Calculated properties

According to GGA-PBEsol, palladium has a stiffness matrix element C44 of 77.98 GPa, a speed of sound (shear waves, polycrystal) of 2.101 km s⁻¹ and a Debye characteristic temperature from elastic data of 289.0 K. As measured, it has a C44 of 71.7 GPa (at room temperature, on a single crystal), a transverse speed of sound of 1900 m/s (fcc) and a Debye temperature of 274 K (compiled low-temperature limit).

At the PET-MAD-S 1.6 (machine-learned potential) level, GaPb₂SbO₆ (P4/mmm) shows a stiffness matrix element C44 of 84.27 GPa.

At the GGA-PBEsol level, zinc oxide (R3̄m) (lattice fixed to that of NiO) shows a stiffness matrix element C44 of 108.9 GPa, a polycrystalline Poisson's ratio ν (Hill average) of 0.356, a polycrystalline P-wave velocity of 7.444 km s⁻¹, a speed of sound (shear waves, polycrystal) of 3.515 km s⁻¹ and a Debye characteristic temperature from elastic data of 571.6 K. As measured, unstrained ZnO (P63mc) has a Poisson's ratio of 0.358 (single crystal), a longitudinal speed of sound of 6.4 km/s (300 K) and a transverse speed of sound of 2.945 km/s (300 K). As measured, unstrained ZnO (wurtzite, P63mc) has a Debye temperature of 416 K (extrapolated to 0 K).

According to PET-OMat-S (machine-learned potential), Ru8CuAl7 (I4/mmm) has a stiffness matrix element C44 of 128.9 GPa, a polycrystalline Poisson's ratio ν (Hill average) of 0.289, a polycrystalline P-wave velocity of 6.314 km s⁻¹, a speed of sound (shear waves, polycrystal) of 3.441 km s⁻¹ and a Debye characteristic temperature from elastic data of 480.3 K.